Simulation summary

V₂CN [P6₃/mmc]
functional: DFT (r2SCAN)
bulk modulus: 314 GPa

V₃B₇ [C2/m], partner: Ru(0001), face: (0 0 1)
functional: a learned potential, on a structure that it relaxed and DFT didn't
work of adhesion to Ru(0001) by a learned potential, on a structure that it relaxed and DFT didn't: 5.19 J/m²

Fe₄Mn₄Si₇ [I4/mmm]
functional: DFT (r2SCAN)
volume: 12.3 Å³/atom

Pd₃Ca₂O₅ [Cccm]
functional: hybrid DFT (HSE06)
calculated band gap: 1.01 eV

NiPt7 [Fm-3m], (111) surface
functional: DFT (r2SCAN)
adsorption energy of whole H2O in r2SCAN: -0.72 eV

Ga₇TcSi₇O₂₈P [P1]
functional: DFT (r2SCAN)
shear modulus: 60 GPa
Young's modulus: 152 GPa

ScHfVMo3C6 [P-6c2]
functional: DFT (r2SCAN)
shear modulus: 198 GPa
Young's modulus: 484 GPa

Ru₄BaP₃ [P4/mmm]
functional: DFT (r2SCAN)
density: 7.49 g/cm³
energy above competing phases: 82 meV/atom
cohesive energy: 5.44 eV/atom
states at Fermi level: 0.67 per eV per atom

Sn₃Sc₂La₃ [P6₃/mcm]
functional: r2SCAN+rVV10
calculated band gap: 0.00 eV

Re₂MoCa₂O₁₂ [C2/c]
functional: DFT (r2SCAN)
density: 5.07 g/cm³
energy above competing phases: 25 meV/atom
cohesive energy: 5.82 eV/atom

AuAgTi [Pnma]
functional: DFT (r2SCAN)
shear modulus: 52 GPa
Young's modulus: 139 GPa

Al₉Sc₇O₂₄ [Cm], Hᵢ
functional: DFT (r2SCAN)
remark: may include the filling of a band
binding energy of one added H atom: -3.16 eV

TiAu3 [I4/mmm]
functional: DFT (r2SCAN)
density: 15.57 g/cm³
energy above competing phases: 60 meV/atom
cohesive energy: 4.05 eV/atom
states at Fermi level: 0.34 per eV per atom

Mg₃Si₄O₁₂ [Cc]
functional: r2SCAN+rVV10
bulk modulus: 71 GPa

RhCo₂(103) surface [I4/mmm]
functional: DFT (r2SCAN)
surface energy: 2.28 J/m2

SnZrO₃ [P2₁/c]
functional: hybrid DFT (HSE06)
volume: 14.3 Å³/atom

CuAlSi2As4 [I-4]
functional: hybrid DFT (HSE06)
net moment: 0.00 μB/atom

TaCr₇Al₇HgSb₈O₄₈ [C2]
functional: r2SCAN+U
shear modulus: 107 GPa
Young's modulus: 276 GPa

mitrofanovite Pt3Te4 [R-3m], (0001) surface
functional: RPBE
adsorption energy of O by RPBE: 2.01 eV
adsorption energy of CO by RPBE: -0.01 eV
adsorption energy of O less that of CO by RPBE: 2.02 eV

Ta8W6Mo2PtC8N7 [P-6m2]
functional: DFT (r2SCAN)
volume: 10.9 Å³/atom

Co₂Sr₃O₆ [C2/m]
functional: r2SCAN+U
volume: 13.6 Å³/atom

GdRu2Si [Cmcm]
functional: DFT (r2SCAN)
mean energy of a set of vacancies: 1.78 eV

double perovskite MnNiSm₂O₆
functional: r2SCAN+U
remark: 4f moments left out
net moment: 0.50 μB/atom
lab value: saturation moment per atom = 0.51 μB (polycrystal, observed saturation magnetization at 2 K)

CdCu₂GeO₄(001) surface [P2/c]
functional: DFT (r2SCAN)
surface energy: 0.62 J/m2